PBE gives ordered In$_{0.5}$Al$_{0.5}$ (R$\bar{3}$m) a DOS within ~0.2 eV of E$_{F}$ of 0.453 states/eV per atom.
As measured, MgGeO3 (phase not stated) has a formation enthalpy of -1208.3 kJ/mol (298 K). MACE-MPA-0+D3(BJ) (machine-learned potential) gives magnesium metagermanate (P4mm) a ΔE$_{f}$ of -2.09 eV/atom.
PBEsol gives GeSiN$_{2}$O (Cc) (uniaxially strained by -2% along [010]) a m$_{e}$* of 0.43 m_0.
PBEsol predicts that Ba$_{2}$HfZrO$_{6}$ (P4/mmm) (P = 4.5 GPa) has a lowest optical-branch frequency at the BZ center (negative for an imaginary mode) of 87.20 cm-1, an average ε$_{∞}$ of 4.835, a static refractive index n(0) averaged over directions of 2.199 and a n$_{e}$ − n$_{o}$ of -0.001.
rev-vdW-DF2 predicts that BeAg2SiC2 (P-6m2, hexagonal) has a ΔE$_{f}$ of 0.60 eV/atom.
MACE-MPA-0 (machine-learned potential) predicts that TiP$_{2}$S$_{6}$ (Fdd2) has a ΔE$_{f}$ of -0.61 eV/atom.
HSE06 predicts that a sheet of germanium(II) selenide has a calculated energy band gap of 1.26 eV.
AM05 predicts that Hf3CN2 (C2/m) (remark: doubtful: it includes the strain energy of another functional's geometry) has an energy measured from that of the C2/m ordering with an unlike-pair fraction of 44% of -5.647 meV per atom.
MACE-MPA-0 (machine-learned potential) gives WSiC$_{2}$ (P3m1) a mean atomic volume of 11.5 Å3/atom.
PBE gives ordered AlP$_{0.5}$As$_{0.5}$ (R3m) (+3% strain along the [0001] axis, no transverse cell relaxation) (remark: without LO-TO splitting) a maximum zone-center phonon frequency (no LO-TO splitting) of 390 cm-1.
PBEsol gives ordered Mg$_{0.5}$Zn$_{0.5}$O (Pmc2$_{1}$) a lattice parameter a of 3.270 Å, a lattice constant b of 5.609 Å, a lattice parameter c of 5.158 Å, a ρ$_{calc}$ of 4.271 g/cm3, a nearest-neighbor distance averaged over all atoms of 1.967 Å and a shortest bond length from O to its first coordination sphere of 1.963 Å.
As measured, LuTaO4 (M'-type fergusonite, P2/a, P2/c) has an electronic permittivity of 4.18 (ceramic, 300 K, infrared reflectivity fit). PBEsol predicts that lutetium orthotantalate (Cmmm) has a lowest optical-branch frequency at the BZ center (negative for an imaginary mode) of -63.46 cm-1, an average ε$_{∞}$ of 5.073 and a static refractive index n(0) averaged over directions of 2.252.
PBEsol gives Pb$_{2}$HfTiO$_{6}$ (Fm$\bar{3}$m) a calculated energy band gap of 2.43 eV.
PBEsol gives TaSb$_{2}$VO$_{10}$ (Amm2) a mean atomic volume of 15.9 Å3/atom.
PBEsol predicts that a sheet of Mn$_{2}$AsPS$_{6}$ (+6% in-plane biaxial strain) (remark: doubtful: the run may have ended in a false, metastable or unconverged electronic or spin state) has a net magnetic moment μ of 0.80 μB/atom.
PBEsol predicts that La$_{2}$ScGaO$_{6}$ (Fm$\bar{3}$m) has a ρ$_{calc}$ of 6.624 g/cm3, a nearest-neighbor distance averaged over all atoms of 2.110 Å, a lattice parameter a of 7.883 Å and a mean Ga-site bond distance (CN = 6) of 1.930 Å.
Measurements on unstrained AlPS4 (P222) find a volume of 23.99 Å³/atom (diffraction). rev-vdW-DF2 predicts that aluminium thiophosphate (P$\bar{4}$2c) (+1% (001) biaxial strain) has a mean atomic volume of 24.3 Å3/atom.
PBEsol predicts that Ta$_{2}$W$_{3}$ (Fmmm) has a mean atomic volume of 16.3 Å3/atom.
rSCAN gives Ta6CN2 (P-31c) (remark: doubtful: it includes the strain energy of another functional's geometry) a ΔE$_{f}$ of -0.96 eV/atom.
PBEsol gives lead zirconate titanate 50/50 (I4mm) (+2% (100) biaxial strain) a strain-induced change in total energy of 6.364 meV per atom and a mean in-plane stress σ$_{∥}$ (positive = tensile) of 3.926 GPa.
PBEsol gives GaAl3As4 (P-3m1) (-3.6% biaxial strain in the (11-20) plane) a lattice parameter a of 3.686 Å, a lattice parameter c of 11.66 Å, a ρ$_{calc}$ of 5.257 g/cm3, a nearest-neighbor distance averaged over all atoms of 2.563 Å, a shortest bond length from As to its first coordination sphere of 2.552 Å and a longest As–neighbour distance in the first coordination sphere of 2.682 Å.
HSEsol gives GePtS2Se2 (P2/m) a calculated minimum vertical band gap of 0.745 eV.
PBEsol gives GeSiCSn (Pmm2) a mean atomic volume of 17.9 Å3/atom.
PET-OMat-S (machine-learned potential) gives Sc3In2N5 (R-3m) a bulk modulus B$_{0}$ of 177 GPa.